Calculated properties

compound	space group	measured	functional	result
YSrSb	I4/mmm, no. 139	-	r²SCAN+rVV10	μ_Sr 0.03 μB; μ_Y 0.38 μB
Pd₆Sr₃Sb₅	Pmmn, no. 59	-	r²SCAN	ρλ product along the least favorable axis 74.6 ×10⁻¹⁶ Ω m²
CrVO4-type titanium(III) phosphate	-	bulk modulus 72 GPa (single crystal, room-temperature X-ray diffraction under pressure)	r²SCAN+U	pressure coefficient of the band gap dE_g/dP -14.6 meV/GPa; calculated ∂Eg/∂(ln V) 1.39 eV; calculated direct band gap deformation potential ∂Eg,dir/∂ln V 0.91 eV; log-log slope of magnetic moment versus volume 0.39; bulk modulus B 95.8 GPa
Pd₃NiTiZrHfAs₄	Pm, no. 6	-	r²SCAN	principal component of the electric field gradient at the nickel site 1.13 ×10²¹ V/m²; asymmetry parameter η of the Ni EFG tensor 0.19; Ni quadrupolar coupling constant CQ (absolute value) 4.44 MHz; highest nuclear quadrupole resonance frequency of nickel 2.23 MHz
AuRb₃Se₂	R3̄c, no. 167	-	r²SCAN+rVV10	mean atoms-in-molecules (AIM) basin volume for Rb 31.2 Å^3; mean atoms-in-molecules (AIM) basin volume for Au 38.3 Å^3; mean atoms-in-molecules (AIM) basin volume for Se 45.0 Å^3
ordered Ba₀.₅Ca₂.₅As₂	C2/m, no. 12	-	HSE	calculated VBM–CBM gap 1.3 eV
RuScYSi₂	I4̄m2, no. 119	-	r²SCAN	real part of the dielectric function at 633 nm 3.7; imaginary part of the dielectric function at 633 nm 24
C₂₁H₁₃BF₂N₂S	P1̄, no. 2	-	r²SCAN+rVV10	calculated VBM–CBM gap 1.6 eV
Pt₂Rh₂Ca₃Ge₄	Immm, no. 71	-	r²SCAN	mean atoms-in-molecules (AIM) basin volume for Ca 13.5 Å^3; mean atoms-in-molecules (AIM) basin volume for Rh 19.9 Å^3; mean atoms-in-molecules (AIM) basin volume for Pt 29.0 Å^3; mean atoms-in-molecules (AIM) basin volume for Ge 19.6 Å^3
lithium hexafluorozirconate	C2/c, no. 15	-	r²SCAN	density-of-states mass of conduction electrons 14 m_0; effective density of states for electrons at T = 300 K 1.3e+21 cm^-3; energy separation between the two lowest conduction bands 0.10 eV; mh 7.0 m_0; density of states effective mass of holes 9.0 m_0; effective density of states for holes at T = 300 K 6.8e+20 cm^-3
Zn₈Y	I4/mmm, no. 139	-	r²SCAN	bare plasma frequency ωpl 5.52 eV; root mean square (RMS) electron velocity on the Fermi surface 8.45 ×10⁵ m/s; figure of merit ρ0λ 15.4 ×10⁻¹⁶ Ω m²; min. plasma freq. 4.78 eV; ωp,max 6.76 eV; ρλ along the most favorable axis 11.1 ×10⁻¹⁶ Ω m²
OsNaKF₆	P312, no. 149	-	r²SCAN shifted to the HSE06 gap	ordinary refractive index at 589 nm 1.48; refractive index along the c axis at 589 nm 1.46
Zn₈Au₂Ag₃	R3̄m, no. 166	-	r²SCAN	mean atoms-in-molecules (AIM) basin volume for Ag 18.4 Å^3; mean atoms-in-molecules (AIM) basin volume for Au 21.4 Å^3; mean atoms-in-molecules (AIM) basin volume for Zn 13.7 Å^3
PtSr₈Si₂O₁₄	C2, no. 5	-	r²SCAN + spin-orbit coupling	spin splitting of the valence band 9 meV; CB spin splitting 0.00 meV
LaMn2Si2	I4/mmm	-	r²SCAN	mean atoms-in-molecules (AIM) basin volume for La 21.3 Å^3; mean atoms-in-molecules (AIM) basin volume for Mn 14.2 Å^3; mean atoms-in-molecules (AIM) basin volume for Si 21.4 Å^3
RbGaThBr6	P-31c	-	r²SCAN+rVV10	principal component of the electric field gradient at the rubidium site 1.03 ×10²¹ V/m²; asymmetry parameter η of the Rb EFG tensor 0.00; Rb quadrupolar coupling constant CQ (absolute value) 3.33 MHz; highest nuclear quadrupole resonance frequency of rubidium 1.67 MHz; principal component of the electric field gradient at the gallium site 0.35 ×10²¹ V/m²; asymmetry parameter η of the Ga EFG tensor 0.00